We ran r2SCAN on CsCaBi (P4/nmm) (at 3 GPa) and found that its bulk modulus is 30 GPa.
When Kr (Im-3m) is calculated with r2SCAN+D3(BJ), the calculated band gap is 8.04 eV. When Kr (solid, Fm-3m) is measured, the band gap is 11.7 eV (from Wannier series limit, n=2 and 3 lines, optical exciton series).
We ran r2SCAN on CdLi2S4Si (I-42m, tetragonal) and found that its calculated band gap is 3.05 eV. Experiment gives CdLi2S4Si (orthorhombic, Pmn21) a band gap of 3.76 eV.
When ordered Cs2PdTe1.5Se0.5 (C2/m, monoclinic) (ordered, space group Cm, 0% unlike pairs) is calculated with optB88-vdW (remark: doubtful: it includes the strain energy of another functional's geometry), the formation energy is -0.88 eV/atom.
When CdCu2GeTe4 (I-4, tetragonal) (biaxially strained by -1.5% in the (001) plane) is calculated with vdW-DF2, the volume is 32.4 Å³/atom.
When hcp elemental tantalum (P6_3/mmc, hexagonal) is calculated with HSE06, the density of states within about 0.2 eV of the Fermi level is 1.020 states/eV per atom and the mean Fermi velocity is 5.990 10⁵ m/s.
When C10H4F3NO2S (P2_1/c, monoclinic) (2 GPa) is calculated with HSE06+D3(BJ), the lowest optical phonon at the zone centre (negative if imaginary) is 19.51 cm⁻¹.
When CoCu3 (Cmcm, orthorhombic) (FM configuration) is calculated with PBEsol+SOC (remark: doubtful), the magnetic moment is 0.36 μB/atom.
When magnesium dicarbide (P4_2/mnm, tetragonal) (biaxially strained by +1.5% in the (100) plane) is calculated with PBEsol (remark: doubtful), the hole mass (harmonic mean over directions) is 1.426 m_e.
We ran PBEsol on AlC6Si5Ta12 (P-62m, hexagonal) and found that its formation energy is -0.59 eV/atom.
When silicon tetrahydride (I-43m, cubic) is calculated with HSE06+D3, the onset of strong absorption (10 per μm) is 8.297 eV, the reflectance at 589 nm is 4.072 %, the refractive index at 589 nm is 1.506, the extinction coefficient at 589 nm is 0.000, the refractive index at 193 nm is 1.762 and the extinction coefficient at 193 nm is 0.000.
We ran sX-LDA on double perovskite Ba2MoNiO6 and found that its largest spin moment on one atom is 1.838 μB and its median energy of the optical transitions is 8.092 eV. Experimentally, Ba2MoNiO6 (Fm-3m) has an ordered moment of 2.04 μB (for Ni, neutron powder diffraction).